Computed values

When Sr2HI2 (space group P-4m2) is calculated with rev-vdW-DF2 (remark: the magnetic order is undecided), the maximum local moment m_max is 0.06 μB and the μ_0M_s is 0.08 T. We ran r²SCAN+U on Na6NiO4 (space group Cmc21) (remark: the magnetic order is undecided) and found that its maximum local moment m_max is 1.60 μB, its μ_0M_s is 0.16 T and its energy of the lowest non-ferromagnetic order relative to the ferromagnetic state is 0.0 meV per magnetic atom. When MnCr2VTe6 (space group R-3) is calculated with r²SCAN, the maximum local moment m_max is 4.15 μB, the μ_0M_s is 0.54 T, the magnitude of the spin polarization at the Fermi level is 84 % and the energy of the lowest non-ferromagnetic order relative to the ferromagnetic state is 38 meV per magnetic atom. When FeIrO3 (space group P63/mmc) is calculated with r²SCAN, the maximum local moment m_max is 3.52 μB, the μ_0M_s is 0.00 T and the energy of the lowest non-ferromagnetic order relative to the ferromagnetic state is -259 meV per magnetic atom. When MnPd2Au2 (space group C2/m) is calculated with r²SCAN, the maximum local moment m_max is 4.27 μB, the μ_0M_s is 0.00 T, the magnitude of the spin polarization at the Fermi level is 0.00 % and the energy of the lowest non-ferromagnetic order relative to the ferromagnetic state is -48 meV per magnetic atom. When MnF3 (manganese(III) fluoride) (space group P212121) is calculated with r²SCAN+U+rVV10, the maximum local moment m_max is 3.27 μB, the μ_0M_s is 0.98 T and the energy of the lowest non-ferromagnetic order relative to the ferromagnetic state is 3 meV per magnetic atom. Experimentally, MnF3 (monoclinic, C2/c) has an ordered moment of 4 μB (for Mn, neutron diffraction). We ran r²SCAN+U on WBO4 (space group I41/amd) and found that its maximum local moment m_max is 0.49 μB, its μ_0M_s is 0.00 T and its energy of the lowest non-ferromagnetic order relative to the ferromagnetic state is -43 meV per magnetic atom. When CsFeO2 (space group Ima2) is calculated with r²SCAN+U, the maximum local moment m_max is 3.67 μB, the μ_0M_s is 0.00 T and the energy of the lowest non-ferromagnetic order relative to the ferromagnetic state is -348 meV per magnetic atom. When CsFeO2 (Pbca) is measured, the ordered moment is 3.9 μB (for Fe, neutron powder diffraction). When Sc3Ge (space group I-4) is calculated with r²SCAN, the maximum local moment m_max is 0.57 μB, the μ_0M_s is 0.35 T, the magnitude of the spin polarization at the Fermi level is 29 % and the energy of the lowest non-ferromagnetic order relative to the ferromagnetic state is 15 meV per magnetic atom. We ran r²SCAN on CuGa3O6 (space group P-31m) and found that its maximum local moment m_max is 0.96 μB, its μ_0M_s is 0.00 T and its energy of the lowest non-ferromagnetic order relative to the ferromagnetic state is -6 meV per magnetic atom. When NiO (nickel oxide) (space group P63/mmc) is calculated with r²SCAN+U, the maximum local moment m_max is 1.65 μB, the μ_0M_s is 0.00 T and the energy of the lowest non-ferromagnetic order relative to the ferromagnetic state is -86 meV per magnetic atom. When NiO (NaCl type) is measured, the ordered moment is 1.8 μB (for Ni, low temperature, neutron diffraction). We ran r²SCAN+U on Co4Fe8V3O18(PO4)3 (space group C2) and found that its maximum local moment m_max is 3.95 μB, its μ_0M_s is 0.00 T and its energy of the lowest non-ferromagnetic order relative to the ferromagnetic state is -72 meV per magnetic atom.